TaTiC2 [R-3m] was studied in PET-OMAD-S (machine-learned potential), where its V/N equals 10 Å³ per atom.
ordered Ge0.8Si0.2 [C2/m] was studied in PET-OMAD-S (machine-learned potential), where its V/N equals 22 Å³ per atom.
Within r2SCAN, the (100) surface of Ir2NiSi6 [I4/mmm] (5.9 Å film) is found to have a workfunction of 4.9 eV.
ordered Ge0.5Si0.5O2 (010) [Cmmm] (thickness t = 9.3 Å) was studied in PBE, where its E_vac − E_CBM equals 5.7 eV.
Within rSCAN, TaCu3SeS3 [R3m] is found to have a hole effective mass (harmonic mean over directions) of 0.752 m₀.
LaSO (110) [Cmce] (thickness t = 10.9 Å) was studied in PBE+D3(BJ) (remark: doubtful: it includes the strain energy of another functional's geometry), where its surface formation energy equals 1.1 J/m².
Within PBEsol, CsCl-type CsBr is found to have an average electron effective mass of 0.29 m₀.
In the lab, Al2O3 (phase not stated) shows a mean surface energy of 0.905 J/m² (polycrystal). theta-Al2O3 (001) [C2/m] (thickness t = 11.0 Å) was studied in MACE-MPA-0+D3(BJ) (machine-learned potential), where its surface formation energy equals 1.7 J/m².
Experimentally, bulk HfSe2 (P-3m1) has a band gap of 1.1 eV. A two-dimensional (2D) nanosheet of HfSe2 [P63/mmc] (4L) was studied in PBE+D3(BJ) (remark: doubtful: the gap is so narrow that the bands may be crossed or inverted), where its calculated energy band gap equals 0.0 eV.
Within PBE+D3(BJ), WMoVTaO11 [R3m] (remark: doubtful) is found to have a hole effective mass (harmonic mean over directions) of 2.624 m₀.
Within r2SCAN, 4H-SiC (10-10) [P63mc] (10.7 Å thick hydrogen-passivated film) is found to have an ionisation energy of 5.2 eV.
A neutral Se monovacancy (next to 3 Sb) in BiSb3Se3Te3 [Cm] (30-atom supercell, referenced to the pure elements) was studied in LDA (remark: doubtful: it includes the strain energy of another functional's geometry), where its formation energy equals 2.0 eV.
Within PET-MAD-S 1.6+D3(BJ) (machine-learned potential), a Zr substitutional on Nb (site 2 of 4) in ordered Ta0.25Nb0.75Sb [Cm] (1-in-12 replacement) is found to have an energy of substitution of -1.1 eV.
Within PBEsol, the (010) surface of RhIrO4 [Cmmm] (12.7 Å film) is found to have a density of states within about 0.2 eV of the Fermi energy of 0.652 states/eV per atom.
A two-dimensional (2D) nanosheet of YLaTe6 [Amm2] (1-layer-thick film) was studied in LDA (remark: doubtful), where its energy of cleavage equals 0.2 J/m².
Within PBE, Mg7CaSi4 [P-43m] is found to have a formation energy of -0.2 eV/atom.